CdSnSiGeO₇ [P1], under uniaxial strain of +1.2% in the [010] direction / r2SCAN meta-GGA (remark: doubtful) / direction-averaged hole mass mh (harmonic mean): 2.587 m0
Sc₂FeO₃S [P6̄m2], without spin polarization / DFT (PBEsol) / volume per atom: 13.5 Å³ per atom
LiCr₂InF₈ [I422], ↑↓↑↓ spin stacking of (101) planes / DFT (PBE) / theoretical E_gap: 0.66 eV
InC [P63mc], on the lattice of InN / r2SCAN meta-GGA / theoretical E_gap: 0.00 eV
ScZnInO4 [R3m] / DFT (PBEsol) / volume per atom: 12.6 Å³ per atom
ordered AlP₀.₅As₀.₅ [P4̄m2] / DFT-LDA / single-crystal elastic constant C33: 122.7 GPa / single-crystal elastic constant C44: 59.35 GPa / Poisson's ratio (Voigt–Reuss–Hill average): 0.262 / HV (empirical estimate): 6.949 GPa / longitudinal sound velocity vl (polycrystalline): 6.740 km/s / transverse wave speed cT in a polycrystalline solid: 3.828 km/s
Co₂Pt₅IrSi₈ [Cm] / MACE-MPA-0 (machine-learned potential) / Voigt–Reuss–Hill shear modulus: 82.27 GPa / Hill Young's modulus EH: 216.8 GPa / Poisson's ratio (Voigt–Reuss–Hill average): 0.317 / longitudinal sound velocity vl (polycrystalline): 5.298 km/s / transverse wave speed cT in a polycrystalline solid: 2.740 km/s / θD from the mean sound velocity: 376.2 K
Cu3Te2 [P4mm], +3% biaxial strain in the (001) plane / PET-OMat-S (machine-learned potential) / volume per atom: 20.4 Å³ per atom
Si₈CGe₇ [C2], (001) biaxial strain, ε = +1.5% / GLLB-SC / direction-averaged hole mass mh (harmonic mean): 0.197 m0
Na₂PtH₄ [I4/mmm], (100) biaxial strain, ε = +3% / PBE0@PBE / theoretical E_gap: 3.93 eV
beta-tridymite SiO₂ [P6₃/mmc], under uniaxial strain of -2% in the [11̄00] direction / DFT-LDA / theoretical direct band gap: 6.689 eV; vs experiment: unstrained SiO2 (P42/mnm): optical gap = 8.75 eV (single crystal, 290 K, optical absorption threshold)
Mn₂AuZn [P4/mmm], under uniaxial strain of -1% in the [110] direction / SevenNet-l3i5 (machine-learned potential) (remark: doubtful: it relaxed to a cell whose proportions differ from the given one's by over 8%) / strain energy Es: 0.489 meV per atom / uniaxial stress (+ tensile, − compressive): -0.985 GPa
Pb₂ZnSTe₂ [P3m1] / DFT (PBE) / direction-averaged hole mass mh (harmonic mean): 0.521 m0
ordered InSe₀.₁₂₅S₀.₁₂₅Te₀.₇₅ [Cmm2], under an applied pressure of 3 GPa / DFT (PBE) / d_max from In to its first coordination shell: 3.511 Å / relative volume change: -12.21 %
GeSi7 [Cm], started as Cm / SevenNet-0 (machine-learned potential) / ΔEf: 0.00 eV atom⁻¹
ordered Hf₀.₅Zr₀.₅O₂ [Pc] / PW91 / theoretical direct band gap: 4.081 eV
SrTaRu₂Si₂ [P4mm] / MACE-MPA-0 (machine-learned potential) (remark: without LO-TO splitting) / highest optical phonon frequency at Γ: 331 cm⁻¹
PtPd5Ge2Si [Pm], +2% uniaxial strain along [100] / PET-OMat-S (machine-learned potential) / strain energy Es: 0.938 meV per atom / uniaxial stress (+ tensile, − compressive): 1.012 GPa
TiSn₃S₇Se [P3m1] / r2SCAN+rVV10 / theoretical E_gap: 0.35 eV
Ge₄PbC₃ [P3m1], cell parameters taken from Ge₄SnC₃ / DFT (PBE) / average nearest-neighbor distance: 1.985 Å / mean distance d_avg of the 3 nearest atoms from the Pb site: 2.240 Å
2H beta-GaSe, (0001) biaxial strain, ε = +2.4% / PBE+D3(BJ) / strain along the (0001) plane normal: -1.347 %
AlGe2TaO6 [Fm-3m] / vdW-DF-C09 / electron effective mass m*: 0.27 m0
InCu₃O₂ [R3̄m], (0001) biaxial strain, ε∥ = +1.6%, ε⊥ = 0 / DFT (PBEsol) / density of states within about 0.2 eV of the Fermi energy: 0.061 states/eV per atom / strain energy Es: 2.130 meV per atom / direction-averaged in-plane stress σip (positive for tension): 1.672 GPa
ordered Sn₀.₅Ge₀.₅Se₀.₁₂₅Te₀.₈₇₅ [Cm], (100) biaxial strain, ε = -1.5% / HSE06@PBE / theoretical E_gap: 0.37 eV